{"compound": "Ba₂PtAuAl₄", "space_group": "Amm2, no. 38", "system": "(010) face, thickness t = 10.7 Å", "method": "GGA-PBEsol", "calculated bandgap energy [eV]": 0.0}
{"compound": "In5AsSb4", "space_group": "Cm", "system": "(010) surface, 6.8 Å film", "method": "GGA-PBEsol", "calculated bandgap energy [eV]": 0.2}
{"compound": "K₂PdNiH₆", "space_group": "P-3m1, no. 164", "method": "HSE", "remark": "doubtful", "calculated bandgap energy [eV]": 0.3}
{"compound": "SrPtAgGa₂", "space_group": "P4/nmm, no. 129", "system": "(100) face, thickness t = 4.4 Å", "method": "HSE", "calculated bandgap energy [eV]": 0.0}
{"compound": "FeCoPBr", "space_group": "Pmm2, no. 25", "method": "DFT-LDA", "calculated bandgap energy [eV]": 0.0}
{"compound": "BaSbAs", "space_group": "P2₁/m, no. 11", "system": "(010) face, thickness t = 4.3 Å", "method": "HISS", "calculated bandgap energy [eV]": 0.0}
{"compound": "BaMgBiF", "space_group": "P4/nmm, no. 129", "system": "(100) face, thickness t = 9.3 Å", "method": "r2SCAN+D3(BJ)-ATM", "calculated bandgap energy [eV]": 1.1, "measured": "bulk BaMgBiF (LaOAgS-type (1111) tetragonal, P4/nmm): band gap = 0.9 eV (powder, diffuse reflectance)"}
{"compound": "CaMnF₆", "space_group": "Fm-3m, no. 225", "method": "HSE", "calculated bandgap energy [eV]": 5.4}
{"compound": "Ba₂Zn₂PAsO", "space_group": "Cm, no. 8", "method": "HSE", "calculated bandgap energy [eV]": 1.6}
{"compound": "YbPdZn", "space_group": "Pnma, no. 62", "system": "(001) face, thickness t = 7.8 Å", "method": "GGA-PBEsol", "calculated bandgap energy [eV]": 0.0}
{"compound": "Zr3Co", "space_group": "Cmcm", "method": "HSE12s", "calculated bandgap energy [eV]": 0.0}
{"compound": "ZrRuIn", "space_group": "Cmcm, no. 63", "system": "(001) face, thickness t = 11.0 Å", "method": "GGA-PBEsol", "calculated bandgap energy [eV]": 0.0}
{"compound": "NbAu₂Zn₃", "space_group": "P4/mmm, no. 123", "system": "(101) face, thickness t = 5.5 Å", "method": "GGA-PBEsol", "calculated bandgap energy [eV]": 0.0}
{"compound": "Mg2Rh2Al", "space_group": "P4/mbm", "system": "(100) surface, 6.3 Å film", "method": "r2SCAN+rVV10", "calculated bandgap energy [eV]": 0.0}
{"compound": "KLuO₂", "space_group": "R-3m, no. 166", "system": "(11-20) face, thickness t = 6.7 Å", "method": "r2SCAN+D3(BJ)-ATM", "calculated bandgap energy [eV]": 2.7}
{"compound": "CaYPd₄Al₂", "space_group": "P-6m2, no. 187", "system": "(11-20) face, thickness t = 8.6 Å", "method": "HSE12s", "calculated bandgap energy [eV]": 0.0}
{"compound": "LaBiO2Te", "space_group": "I4mm", "system": "(100) surface, 6.1 Å film", "method": "r²SCAN", "calculated bandgap energy [eV]": 0.4}
{"compound": "La₆RhCo₂", "space_group": "P-31m, no. 162", "system": "(11-20) face, thickness t = 13.9 Å", "method": "HISS", "calculated bandgap energy [eV]": 0.0}
{"compound": "CrRh₂", "space_group": "P6₃/mmc, no. 194", "system": "(0001) face, thickness t = 19.1 Å", "method": "r2SCAN+rVV10", "calculated bandgap energy [eV]": 0.0}
{"compound": "CaGe₂P₂", "space_group": "R-3m, no. 166", "method": "HSE", "calculated bandgap energy [eV]": 0.0}
{"compound": "Mg4Ni2PdCu", "space_group": "C2/m", "method": "HSE", "calculated bandgap energy [eV]": 0.0}
{"compound": "AgLuTe₂", "space_group": "P-3m1, no. 164", "method": "HSE", "calculated bandgap energy [eV]": 1.4}
{"compound": "AcCN₂F", "space_group": "P2₁/m, no. 11", "system": "(010) face, thickness t = 12.3 Å", "method": "HISS", "calculated bandgap energy [eV]": 4.7}
{"compound": "BaMgAsF", "space_group": "P4/nmm", "system": "(100) surface, 13.1 Å film", "method": "r2SCAN+SOC", "calculated bandgap energy [eV]": 1.8}